Simulation summary

crystal, space group, case, experimental value, method, computed smallest direct gap [eV]
MgBi2F12, P-1, "2D sheet, 2 layers", -, DFT (LDA), 2.544
Cs2LiSb(010) surface, Cmcm, 13.1 Å film, -, HISS, 0.496
CsCdTlCl6, P312, -, -, DFT-HSE06, 3.780
GaAl4PAs4(010) surface, Cm, 4.0 Å film, -, HISS, 2.958
Ga3Al2PAs4(010) surface, Cm, 4.0 Å film, -, DFT-HSE06, 2.532
W3Mo2S6Se4, Cm, -, -, rVV10, 1.481
trilithium niobate (Li3NbO4), I4/mmm, "(100) surface plane, 4.1 Å film", -, HISS+SOC, 6.186
MgTiN2(11-20) surface, R-3m, 13.5 Å film, -, DFT-HSE06, 1.648
PbBiO2Cl, Cmcm, "(110) surface, 10.2 Å film", "PbBiO2Cl (Cmcm): optical gap = 2.45 eV (at an unstated temperature, by diffuse reflectance, on a powder)", OFR2, 2.451
lutetium sesquioxide (Lu2O3), R-3c, "(0001) surface plane, 9.8 Å film", "bulk Lu2O3 (cubic, Ia-3): band gap = 5.8 eV", DFT-HSE06, 3.356
Y2Se2Te, Immm, -, -, HSE12, 2.902
ordered HfS0.2Se1.8, Cm, "2D sheet, 2 layers", -, HSE06+D3(BJ), 1.403
LaBiO3, Pnma, -, -, DFT-HSE06, 3.850
RbTlS(110) surface, C2/m, 4.2 Å film, -, GW (G0W0@r²SCAN), 4.432
RuPSe(010) surface, P2_1/c, 5.9 Å film, -, r²SCAN+D3(BJ)-ATM, 0.435
BaNb2O6, Pbam, -, "BaNb2O6 (C2221): band gap = 3.84 eV (powder, diffuse reflectance)", DFT-PBEsol, 3.130
Al2SiS(110) surface, I-42d, 3.9 Å film, -, SCAN+rVV10, 1.780
Pb4CdTe5, -, "film, in (100) orientation,, about 8 Å thick ({322} on the underlying cubic axes)", -, DFT-HSE06, 1.019
Ba2ZnBi2, Cmc21, "(100) surface, 4.9 Å film", -, DFT-PBEsol, 0.968
ZnSeF(100) surface, C2, 13.6 Å film, -, HSEsol, 2.271
CsAuClF2, C2/m, "(100) surface, 9.4 Å film", -, r²SCAN+SOC, 1.139
YInGaN3, -, "film, in (100) orientation,, about 11 Å thick (on the ordered crystal's own axes), with P for the outermost N", -, HISS, 1.562
HfPt4S4Se6, Cm, -, -, r²SCAN+D3(BJ)-ATM+SOC, 0.774
ordered Hg0.2Zn0.8Te(100) surface, I-4m2, 8.7 Å film, -, HSEsol, 2.022
Ag2PdF4, -, "film, in (010) orientation,, about 9 Å thick (on the ordered crystal's own axes), with Br for the outermost F", -, DFT-HSE06, 2.737
CsCl2(100) surface, I4/mmm, 9.4 Å film, -, DFT-HSE06, 3.517
RbH2OF, Pnma, -, -, HISS, 8.416
Al3PAs2, Cmc21, "(100) surface, 11.9 Å film", -, HSE12, 2.636
osmium ditelluride (OsTe2), Pnnm, "(010) surface plane, 12.8 Å film", -, HSEsol, 0.505
lithium antimony hexafluoride (LiSbF6), R-3, "(10-10) surface plane, 4.5 Å film", -, DFT-HSE06, 2.289
antifluorite dimagnesium germanide(110) surface, Fm-3m, 9.0 Å film, "bulk Mg2Ge (fluorite, Fm-3m): smallest direct gap = 1.6 eV (Γ15 to Γ1 transition, from optical spectra)", DFT-PBEsol, 0.220
Sb4S2SeTe3, Cm, -, -, r²SCAN+rVV10, 0.747